Calculated properties

- Be2CuAlTe4 [I-42m], at 3 GPa: HISS theoretical band gap 2.58 eV
- VS2 (vanadium disulfide) [R-3m], under biaxial strain of +1.6% in the (0001) plane: PBEsol+SOC net moment 0.14 μB per atom
- InCu2BSe4 [I-4]: PET-OMAD-S (machine-learned potential) volume 20.2 Å³ per atom
- Ge5SnS5Te [P3m1]: GGA-PBEsol density 4.795 g/cm³, mean distance to the nearest neighbour 2.565 Å, lattice constant a 3.589 Å, lattice constant c 23.89 Å, mean distance from the Ge site to its first shell of neighbours 2.794 Å
- InSc3Sr2O8 [Cm], under biaxial strain of +0.75% in the (100) plane: GGA-PBEsol volume 12.7 Å³ per atom
- Ag4Pd4Ge [I4/mmm]: r²SCAN lowest optical phonon at the zone centre (negative if imaginary) 77.35 cm⁻¹
- alpha-quartz SiO2 [P3221], +6.75% shear strain between [1-100] and [0001]: HSE lowest optical phonon at the zone centre (negative if imaginary) 76.39 cm⁻¹
- ZnBeMg2S4 [R3m]: r²SCAN hole mass (harmonic mean over directions) 0.669 m_e
- W3Ta2C5 [Amm2]: GGA-PBEsol (remark: without LO-TO splitting) top optical phonon 653 cm⁻¹
- SnHfSiGeO7 [P1], -2.4% uniaxial strain along [001]: rev-vdW-DF2 energy relative to the unstrained cell 2.275 meV/atom, uniaxial stress, positive in tension -2.179 GPa
- Ba2Br5 [Ibam], under biaxial strain of -2.25% in the (001) plane: rev-vdW-DF2 volume 32.2 Å³ per atom
- SrAuO2 [C2/m]: GGA-PBEsol (remark: without LO-TO splitting) top optical phonon 581 cm⁻¹
- KInCl3 [R3], +1% biaxial strain in the (0001) plane, other dimensions held: GW (G0W0@HSE06) theoretical smallest direct gap 5.050 eV
- Cu2Ni [P-3m1], +2.25% axial strain in the [11-20] direction: GGA-PBEsol theoretical band gap 0.00 eV
- SO3 (sulphur trioxide) [P2_1/c], under biaxial strain of +1% in the (010) plane: PET-OMAD-S+D3(BJ) (machine-learned potential) energy relative to the unstrained cell 0.177 meV/atom, mean in-plane stress, positive in tension 0.195 GPa
- CuHfSrAs2 [I-4m2]: PET-OMat-S (machine-learned potential) (remark: without LO-TO splitting) top optical phonon 221 cm⁻¹
- VZr2B4 [Immm], (001) in-plane biaxial strain of +2.4%, no out-of-plane cell relaxation: r²SCAN mean distance to the nearest neighbour 2.062 Å, shortest distance from B to its first shell of neighbours 1.733 Å, longest distance from B to its first shell of neighbours 1.811 Å
- Mg5CaAs4 [P-3m1]: GGA-PBEsol elastic constant C13 28.73 GPa, elastic constant C33 91.05 GPa, elastic constant C44 32.59 GPa, Poisson's ratio (Hill average) 0.264, longitudinal speed of sound in a polycrystal 5.255 km/s, transverse speed of sound in a polycrystal 2.977 km/s
- CdMn2Ge [I4mm]: HSE12s (remark: doubtful: the cells may be in different spin or electronic states, so their differences needn't come from the stated change) density of states within about 0.2 eV of the Fermi level 0.174 states/eV per atom, mean Fermi velocity 3.056 10⁵ m/s
- AgNb2 [C2/m]: MACE-MPA-0 (machine-learned potential) highest zone-centre vibration of the computed cell 200.5 cm⁻¹
- TiFeCoAl [F-43m]: DFT-LDA (remark: doubtful: the gap is so narrow that the bands may be crossed or inverted) theoretical smallest direct gap 0.054 eV
- CdK2Br2Cl2 [C2/m]: r²SCAN volume 30.6 Å³ per atom
- SrS2 [I4/mcm], at 4.5 GPa: PBEsol+D3(BJ) theoretical band gap 1.01 eV [experiment: SrS2 (C2/c): band gap = 2.47 eV (nanostructure, diffuse reflectance)]
- MnSn2 (manganese distannide) [Pnnm]: r²SCAN (remark: not the ground state) density of states within about 0.2 eV of the Fermi level 0.506 states/eV per atom, spin polarisation near the Fermi level -38.95 %, largest spin moment on one atom 3.493 μB [experiment: MnSn2 (I4/mcm): ordered moment = 2.33 μB (for Mn)]
- Rh2CdO4 [Fd-3m]: DD-RSH-CAM theoretical band gap 3.62 eV
- Hg3Cd3Se2Te4 [Cm], +2.4% axial strain in the [010] direction: r²SCAN lowest optical phonon at the zone centre (negative if imaginary) 18.53 cm⁻¹
- InAg2 [Fd-3m]: HSE volume 20.5 Å³ per atom
- CsHS [I4/m]: DFT-LDA volume 22.8 Å³ per atom
- ordered Ge0.7Si0.3 [R3m], under biaxial strain of +0.8% in the (11-20) plane: r²SCAN theoretical smallest direct gap 0.793 eV
- PtPdSe4 [P21/c], +3% biaxial strain in the (001) plane: M06-2X theoretical smallest direct gap 3.585 eV
- AlBNP [Pmm2], (010) in-plane biaxial strain of -3%, no out-of-plane cell relaxation: r2SCAN-L density of states within about 0.2 eV of the Fermi level 0.146 states/eV per atom, energy relative to the unstrained cell 24.19 meV/atom, mean in-plane stress, positive in tension -11.99 GPa
- Al4Rh3Ru [P4/mmm]: HSE energy of formation -1.28 eV per atom